First-principles data

In3GaSb4 (P-43m) was studied in DFT (PBE) (remark: doubtful; without LO-TO splitting), where its highest zone-center phonon equals 184 cm-1.
alpha-cristobalite-like CO2 (+1.5% uniaxial strain along [001]) was studied in DFT (PBE), where its volume equals 8 Å³/atom. Experiment gives unstrained CO2 (Pa-3) a volume of 14.82 Å³/atom (150 K, diffraction).
WMoO6 (P21/m) was studied in rev-vdW-DF2, where its electron effective mass equals 0.51 m_e.
Within HSE06@PBE, zincite (ZnO) is found to have a calculated smallest direct gap of 2.514 eV. Measurements on it find a band gap of 3.4 eV.